Computed values

Be<sub>2</sub>P<sub>3</sub>O<sub>6</sub>F<sub>7</sub> in I2<sub>1</sub>2<sub>1</sub>2<sub>1</sub>, orthorhombic by DFT-HSE06 → calculated least direct gap 8.26 eV
perovskite potassium tantalate by DFT-HSE06 → calculated least direct gap 4.24 eV, density 7.03 g/cm³, energy above competing phases -67 meV/atom; vs experiment: smallest direct gap = 4.35 eV (single crystal, spectroscopic ellipsometry), density = 7.022 g/cm³ (cubic perovskite, calculated from crystal structure)
cubic strontium chloride by DFT-HSE06 → calculated least direct gap 6.82 eV; vs experiment: band gap = 7.5 eV
zirconium nitride chloride in R-3m, rhombohedral by DFT-HSE06 → calculated least direct gap 3.15 eV, density 4.10 g/cm³, energy above competing phases -184 meV/atom; vs experiment: smallest direct gap = 3.4 eV (at an unstated temperature, by optical absorption)
Ca<sub>5</sub>Se<sub>4</sub>I<sub>2</sub> in P-3m1, trigonal by DFT-HSE06 → calculated least direct gap 3.95 eV
strontium metavanadate in C2/m, monoclinic by DFT-HSE06 → calculated least direct gap 4.39 eV
Cd<sub>3</sub>SeS<sub>2</sub>I<sub>4</sub> in Pm, monoclinic by DFT-HSE06 → calculated least direct gap 2.31 eV, density 3.79 g/cm³, energy above competing phases 52 meV/atom
Ba<sub>2</sub>ZnBi<sub>2</sub> in Ibam, orthorhombic by DFT-HSE06 → calculated least direct gap 0.85 eV
Tl<sub>2</sub>BiInO<sub>4</sub> in C2/c, monoclinic by DFT-r2SCAN → calculated least direct gap 1.67 eV
rubidium silver iridium chloride Rb2AgIrCl6 in Fm-3m by DFT-HSE06 → calculated least direct gap 2.20 eV
LiGaSiO<sub>4</sub> in Fdd2, orthorhombic by DFT-r2SCAN → calculated least direct gap 4.88 eV
CuGaBr<sub>4</sub> in P-42c, tetragonal by HSE06+D3 → calculated least direct gap 3.39 eV, density 4.52 g/cm³, energy above competing phases -35 meV/atom
rhodium oxyhydroxide in Pmn2<sub>1</sub>, orthorhombic by r2SCAN+rVV10 → calculated least direct gap 1.71 eV
TlPdF6 in P42/m by DFT-HSE06 → calculated least direct gap 2.42 eV
Zn<sub>4</sub>AlSbTe<sub>4</sub> in I-4, tetragonal by DFT-HSE06 → calculated least direct gap 2.02 eV
YUN<sub>3</sub> in Pnma, orthorhombic by DFT-PBE → calculated least direct gap 1.25 eV
sulfur dioxide in Aea2, orthorhombic by DFT-HSE06 → calculated least direct gap 4.91 eV
K<sub>2</sub>MnO<sub>3</sub> in Cmcm, orthorhombic by r2SCAN+U → calculated least direct gap 1.48 eV
BaSiOS<sub>2</sub> in P2<sub>1</sub>2<sub>1</sub>2<sub>1</sub>, orthorhombic by DFT-HSE06 → calculated least direct gap 4.74 eV
Mo<sub>9</sub>O<sub>21</sub>(PO<sub>4</sub>) in P1, triclinic by r2SCAN+U → calculated least direct gap 0.62 eV
AuScF<sub>6</sub> in P-1, triclinic by r2SCAN+rVV10 → calculated least direct gap 2.76 eV
LuBr<sub>2</sub>Cl in C2/m, monoclinic by HSE06+D3 → calculated least direct gap 5.17 eV, density 4.95 g/cm³, energy above competing phases 5 meV/atom
K2Ti2F9 in P1 by r2SCAN+U → calculated least direct gap 0.70 eV
HfO2 in C2/m by DFT-HSE06 → calculated least direct gap 6.41 eV; vs experiment: HfO2 (phase not stated): smallest direct gap = 5.9 eV